DFT results

Q: What does BLYP give for CsErZnTe3 (Cmcm)?
A: The enthalpy of formation is -1.17 eV per atom.

Task: estimate the LAK result for tetragonal V5Si3.
Answer: enthalpy of formation -0.56 eV per atom
When it is measured, the formation enthalpy is -115 kcal/mol (tetragonal, 298 K).

Q: What does SCAN give for rocksalt UN?
A: The enthalpy of formation is -1.26 eV per atom.
As measured, it has a formation enthalpy of -294.6 kJ/mol (298 K).

Q: What does DFT (PBE) give for Hf3Si2 (P4/mbm)?
A: The enthalpy of formation is -0.80 eV per atom.

Task: estimate the optB88-vdW result for α-NaVO3.
Answer: enthalpy of formation -2.53 eV per atom
In the lab, it shows a formation enthalpy of -1145 kJ/mol, or -2.373 eV/atom (monoclinic, 298 K).

Task: estimate the RPBE result for Y3Al5O12 garnet.
Answer: enthalpy of formation -3.07 eV per atom
Measurements on it find a formation enthalpy of -7177 kJ/mol, or -3.719 eV/atom (298 K, calorimetry).

Q: What does vdW-DF2 give for Sr2CaWO6 (P21/c)?
A: The enthalpy of formation is -3.20 eV per atom.

Q: What does DFT (PBEsol) give for RbBO2 (R-3c)?
A: The enthalpy of formation is -2.31 eV per atom.
As measured, RbBO2 (R-3c) has a formation enthalpy of -232 kcal/mol, or -2.515 eV/atom (298 K).

Task: estimate the BEEF-vdW result for sigma-phase Ta2Al.
Answer: enthalpy of formation -0.25 eV per atom
As measured, Ta2Al (P42/mnm) has a formation enthalpy of -34.2 kJ/mol (298 K, Knudsen effusion mass spectrometry).

Task: estimate the DFT (PBE) result for double perovskite Cs2TlAgBr6.
Answer: enthalpy of formation -1.04 eV per atom

Q: What does r2SCANh give for Ba2V4Te3O18 (C2/c)?
A: The enthalpy of formation is -2.26 eV per atom.

Task: estimate the r2SCAN, corrected for spin-orbit coupling result for monoclinic WO2 (P21/c).
Answer: enthalpy of formation -2.08 eV per atom
As measured, it has a formation enthalpy of -570 kJ/mol (298 K).

Q: What does MACE-MPA-0 (a learned potential that was trained on PBE), at its own relaxed structure and not DFT's give for NiAs-type PtSn?
A: The enthalpy of formation is -0.59 eV per atom.
In experiments on PtSn (P63/mmc), the formation enthalpy is -117.2 kJ/mol (298 K, direct calorimetry).

Task: estimate the HSEsol result for Ni2NbAl (Fm-3m).
Answer: enthalpy of formation -0.49 eV per atom

Q: What does optB88-vdW give for GdRh2 (Fd-3m)?
A: The enthalpy of formation is -0.76 eV per atom.
In the lab, GdRh2 (Fd-3m) shows a formation enthalpy of -196.2 kJ/mol (powder, direct synthesis calorimetry).

Task: estimate the r2SCANh result for Tl4CdI6 (P4/mnc).
Answer: enthalpy of formation -0.79 eV per atom

Q: What does DFT (PBEsol) give for Ag2WO4 (Pnn2)?
A: The enthalpy of formation is -1.24 eV per atom.
Experimentally, Ag2WO4 (phase not stated) has a formation enthalpy of -221.2 kcal/mol (298 K).

Task: estimate the MS2 result for LiBO2 (P21/c).
Answer: enthalpy of formation -2.42 eV per atom
Experimentally, it has a formation enthalpy of -246.7 kcal/mol (298 K).

Q: What does PET-OMat (a learned potential that was trained on PBE), at its own relaxed structure and not DFT's give for cubic SrTiO3 (Pm-3m)?
A: The enthalpy of formation is -3.13 eV per atom.
As measured, it has a formation enthalpy of -1672.4 kJ/mol (298 K).

Task: estimate the RPBE result for rocksalt YN (Fm-3m).
Answer: enthalpy of formation -1.53 eV per atom
Measurements on it find a formation enthalpy of -71.5 kcal/mol (fcc, 298 K).

Task: estimate the r2SCAN+D4 result for CeNiC2 (Amm2).
Answer: enthalpy of formation -0.34 eV per atom

Q: What does DFT (r2SCAN) give for Nb5Ga3 (I4/mcm)?
A: The enthalpy of formation is -0.41 eV per atom.
Experiment gives it a formation enthalpy of -212 kJ/mol (give or take 0.018, by direct synthesis calorimetry).

Q: What does LAK give for A15 V3Si (Pm-3n)?
A: The enthalpy of formation is -0.43 eV per atom.
In the lab, it shows a formation enthalpy of -37 kcal/mol (A15, 298 K).

Q: What does DFT (PBEsol) give for EuB6 (Pm-3m)?
A: The enthalpy of formation is -0.48 eV per atom.